{"formula": "O9 P3 Sc1", "sg": "Cc", "xc": "r2SCAN meta-GGA", "volume [Å³/atom]": 13, "lab value": "O9 P3 Sc1 (I-43d): volume = 14.33 Å³/atom (diffraction)"}
{"formula": "Ag2PbAlF8", "sg": "P-1", "xc": "r2SCAN meta-GGA", "volume [Å³/atom]": 14}
{"formula": "Pt2PdSn", "sg": "I-4m2", "xc": "r2SCAN meta-GGA", "volume [Å³/atom]": 16}
{"formula": "Cl6 K1 Na1 Nb1", "sg": "P3̄1c", "xc": "r2SCAN+rVV10", "volume [Å³/atom]": 28}
{"formula": "Pd3 Rb2 Se4", "sg": "Fmmm", "xc": "r2SCAN+rVV10", "volume [Å³/atom]": 26}
{"formula": "Am1 K1 Se4 Si1", "sg": "P2₁", "xc": "r2SCAN+rVV10", "volume [Å³/atom]": 28}
{"formula": "Al5 Cu2", "sg": "C2/c", "xc": "r2SCAN meta-GGA", "volume [Å³/atom]": 15}
{"formula": "Cl10 Cs3 Np2 O1", "sg": "I4/mmm", "xc": "r2SCAN+rVV10", "volume [Å³/atom]": 33}
{"formula": "Ce3 O7 Pu1", "sg": "Cmcm", "xc": "r2SCAN+U", "volume [Å³/atom]": 15}
{"formula": "Li3 O12 Rb1 Ta4", "sg": "Im3̄", "xc": "r2SCAN meta-GGA", "volume [Å³/atom]": 11}
{"formula": "Ruddlesden-Popper Sr3Cr2O7", "sg": "I4/mmm", "xc": "r2SCAN+U", "volume [Å³/atom]": 12}
{"formula": "Na6 O6 U1", "sg": "R3̄", "xc": "r2SCAN meta-GGA", "volume [Å³/atom]": 14}
{"formula": "F8 H1 K3 Pb1", "sg": "C2/c", "xc": "r2SCAN meta-GGA", "volume [Å³/atom]": 17}
{"formula": "Co1 I3 K1", "sg": "P6₃/mmc", "xc": "r2SCAN+U+rVV10", "volume [Å³/atom]": 36}
{"formula": "Pb3 Pd2 Rh1 Y2 Yb1", "sg": "Amm2", "xc": "r2SCAN meta-GGA", "volume [Å³/atom]": 22}
{"formula": "Au6 Sb1 Zn1", "sg": "P4/mmm", "xc": "r2SCAN meta-GGA", "volume [Å³/atom]": 18}